Calculated properties

Crystal	Symmetry	expt.	Method	Remark	Mean atomic volume [A^3/atom]
triclinic CoLaN$_3$	No. 2	-	PBEsol	-	15.0
tetragonal BaGeAs$_2$	No. 122	-	r2SCAN+D3(BJ)-ATM	-	28.0
tetragonal Ga$_2$NbV$_2$	No. 127	-	PET-MAD-S 1.6 (machine-learned potential)	-	14.8
trigonal Pt$_2$ScLaGe$_2$	No. 164	-	PBEsol	-	19.4
Rb2LiAlH6	Fm-3m	-	PBEsol	-	12.7
monoclinic silver sulphite	No. 14	volume 14.69 Å³/atom (diffraction)	r2SCAN	-	14.6
orthorhombic InBaSb	No. 62	-	r2SCAN+D3(BJ)-ATM	-	36.5
BrI	Cmcm	-	rev-vdW-DF2	doubtful: it relaxed to a cell whose proportions differ from the given one's by over 8%	36.0
tetragonal Pt$_9$Pd$_3$La$_2$Sb$_2$	No. 139	-	PBEsol	-	17.1
monoclinic Ni$_2$Ba$_2$Si$_3$Ge	No. 6	-	PET-OMat-S (machine-learned potential)	-	20.9
orthorhombic HgCd$_2$S$_2$Se	No. 36	-	HSE06	-	26.8
orthorhombic Bi$_2$LiNa$_5$O$_8$	No. 65	-	PBEsol	doubtful: it relaxed to a cell whose proportions differ from the given one's by over 8%	12.9